DFT results

Zn2PBr [R3m, No. 160], S_P defect, 1 in every 7, with +1% equibiaxial strain parallel to (0001) in the ordered crystal's frame by vdW-DF → calculated widest gap near the Fermi level 0.663 eV, calculated gap between filled and empty levels 0.000 eV
HfZrO4 [Pc], neutral Zr vacancy, 24-atom cell by HSE06 hybrid DFT (remark: doubtful) → calculated widest gap near the Fermi level 2.881 eV, calculated gap between filled and empty levels 0.363 eV, net spin moment of the cell 2 μB, largest spin moment on one atom 0.680 μB
MgZn3O4 [P3m1], neutral Zn interstitial, 32-atom cell by HSE06@PBE → calculated widest gap near the Fermi level 1.668 eV, calculated gap between filled and empty levels 1.002 eV [measured: MgZn3O4 (alloy, P63mc): band gap 3.83 eV (film, optical absorption)]
CaPbTi2O6 [Pmm2, No. 25], neutral Va_O defect (site 4 of 4), periodic cell with 30 atoms by DFT (PBEsol) → calculated widest gap near the Fermi level 1.563 eV, calculated gap between filled and empty levels 0.230 eV